When RuCu in P4/mmm is calculated with DFT-r2SCAN, the cell volume per atom is 12.8 Å³ per atom.

When Ge3Si in P3m1 (-1.5% uniaxial strain along [0001]) is calculated with GFN1-xTB (tight binding), the cell volume per atom is 23.5 Å³ per atom.

We ran SevenNet-l3i5+D3(BJ) (machine-learned potential) on rhombohedral Bi2SSeTe in R3m, rhombohedral (biaxial ε_∥ = -1%, (0001) plane) and found that its cell volume per atom is 28.6 Å³ per atom.

We ran MACE-MPA-0 (machine-learned potential) on Ba2ZrTiO6 in P4/mmm (+1.6% uniaxial strain along [001]) and found that its cell volume per atom is 14.4 Å³ per atom.

We ran DFT-r2SCAN on Hf3ZrO8 in P4/mmm and found that its cell volume per atom is 10.8 Å³ per atom.

When TaW3C2 in P63/mmc (-1.5% biaxial strain in the (10-10) plane) is calculated with DFT-PBEsol, the cell volume per atom is 12.6 Å³ per atom.

When trigonal Mg$_{3}$Zn$_{3}$S$_{5}$Se in #156 is calculated with PET-OMat-S (machine-learned potential), the cell volume per atom is 22.2 Å³ per atom.

We ran DFT-PBEsol on hexagonal intermetallic AgIn$_{3}$ in #194 and found that its cell volume per atom is 26.2 Å³ per atom.

We ran DFT-r2SCAN on cubic thallium hexachlorostannate (Tl$_{2}$SnCl$_{6}$) in #225 and found that its cell volume per atom is 28.0 Å³ per atom. In experiments on it, the volume is 27.53 Å³/atom (diffraction).

When Pb2InVO6 in Pmm2 is calculated with rev-vdW-DF2, the cell volume per atom is 14.7 Å³ per atom.

When cubic perovskite BZO (-2.4% [110] uniaxial strain) is calculated with DFT-PBEsol, the cell volume per atom is 14.6 Å³ per atom. In experiments on unstrained BaZrO3 (Pm-3m), the volume is 14.73 Å³/atom (diffraction).

When rhombohedral silver(I) nitrate (AgNO$_{3}$) in #167 is calculated with SevenNet-0 (machine-learned potential), the cell volume per atom is 13.8 Å³ per atom. Experiment gives AgNO3 (Pbca) a volume of 12.97 Å³/atom (diffraction).

We ran PET-MAD-S 1.6+D3(BJ) (machine-learned potential) on Na8Ti3SnO12 in C2 (at 4 GPa) and found that its cell volume per atom is 10.6 Å³ per atom.

When rhombohedral double perovskite Ba$_{2}$BiTaO$_{6}$ ((0001) in-plane biaxial strain of +0.8%) is calculated with DFT-r2SCAN, the cell volume per atom is 15.9 Å³ per atom.

When cubic rubidium potassium chromium fluoride Rb$_{2}$KCrF$_{6}$ in #225 is calculated with CHGNet 0.3.0 (machine-learned potential), the cell volume per atom is 18.1 Å³ per atom. Measurements on it find a volume of 17.14 Å³/atom (diffraction).

We ran MACE-MPA-0 (machine-learned potential) on tetragonal ordered Mg$_{0.2}$Zn$_{0.8}$O in #82 ((001) in-plane biaxial strain of +1%) and found that its cell volume per atom is 12.4 Å³ per atom.

We ran DFT-PBE on hexagonal gallium(III) phosphide and found that its cell volume per atom is 20.8 Å³ per atom. In experiments on GaP (F-43m), the volume is 20.24 Å³/atom (diffraction).

We ran DFT-PBEsol on perovskite potassium nickel trifluoride (remark: doubtful) and found that its cell volume per atom is 12.3 Å³ per atom.

We ran PBEsol+D3(BJ) on Ga2AlAs3 in Imm2 and found that its cell volume per atom is 22.4 Å³ per atom.

We ran PET-OMat-S (machine-learned potential) on VCrO3 in R32 (remark: not the ground state) and found that its cell volume per atom is 10.5 Å³ per atom.

When orthorhombic ordered PdIn$_{0.5}$Al$_{1.5}$ in #42 is calculated with DFT-PBEsol, the cell volume per atom is 16.9 Å³ per atom.

When MgCd2HgTe4 in Cm is calculated with MACE-MPA-0+D3(BJ) (machine-learned potential), the cell volume per atom is 34.7 Å³ per atom.

When LaYCo4Au4As4 in Pm (-1% uniaxial strain along [100]) is calculated with DFT-PBEsol, the cell volume per atom is 16.7 Å³ per atom.

We ran DFT-PBE on tetragonal ordered In$_{0.5}$Ga$_{0.375}$Al$_{0.125}$N in #81 and found that its cell volume per atom is 13.6 Å³ per atom.

We ran SevenNet-0 (machine-learned potential) on cubic lithium manganese sulfide LiMn$_{2}$S$_{4}$ in #227 (-1.5% [110] uniaxial strain) and found that its cell volume per atom is 17.0 Å³ per atom.

When rhombohedral KScSTe in #160 is calculated with PET-OMat-S (machine-learned potential), the cell volume per atom is 27.8 Å³ per atom.

When hexagonal manganese gold nickel antimonide Mn$_{2}$AuNiSb$_{2}$ in #189 is calculated with SCAN, the cell volume per atom is 18.5 Å³ per atom.

We ran DFT-r2SCAN on rhombohedral MgZnHfSnO$_{6}$ in #146 and found that its cell volume per atom is 11.3 Å³ per atom.

We ran DFT-PBEsol on monoclinic lead zirconium titanium oxide Pb$_{3}$ZrTi$_{2}$O$_{9}$ in #8 ((001) in-plane biaxial strain of -0.5%) and found that its cell volume per atom is 13.0 Å³ per atom.

When PtCu2Al3 in Fmm2 (at 4.5 GPa) is calculated with DFT-PBEsol, the cell volume per atom is 13.6 Å³ per atom.

We ran DFT-PBEsol on orthorhombic intermetallic PdPtSn$_{8}$ in #21 (-1.5% [100] uniaxial strain) and found that its cell volume per atom is 23.4 Å³ per atom.

We ran rev-vdW-DF2 on orthorhombic ordered As$_{2}$S$_{2}$Te$_{0.5}$Se$_{0.5}$ in #44 (-1.5% [100] uniaxial strain) and found that its cell volume per atom is 26.5 Å³ per atom.